1. rock-salt NaF (Fm-3m): PET-OMATPES (a learned potential that was trained on r2SCAN), at its own relaxed structure and not DFT's volume 12 Å³/atom; vs observed: volume = 12.49 Å³/atom (341 K, diffraction)